Cd2MgS2Te (space group Imm2)
functional: GGA-PBEsol
volume: 27.0 Å³/atom

FeIr2Rh (space group I-4m2), at p = 2 GPa
functional: HISS
volume: 13.4 Å³/atom

TaTi2AlB8 (space group P6/mmm)
functional: r²SCAN
volume: 8.7 Å³/atom

Ta3Nb3C4 (space group Amm2)
functional: GGA-PBEsol
volume: 11.8 Å³/atom

Pd9AlIn2 (space group Immm), +2.4% biaxial strain parallel to (001)
functional: HSE
volume: 15.8 Å³/atom

barium zinc oxysulfide (BaZnOS) (space group P3m1)
functional: r²SCAN+D3(BJ)-ATM
volume: 21.2 Å³/atom
experimental value: BaZnOS (Cmcm): volume 19.47 Å³/atom (240 K, diffraction)

Mg4SeO3 (space group Pm-3m)
functional: PBEsol+D3
volume: 12.5 Å³/atom

TiMnTe4 (space group P-3m1), at 0.5 GPa
functional: rVV10
volume: 26.9 Å³/atom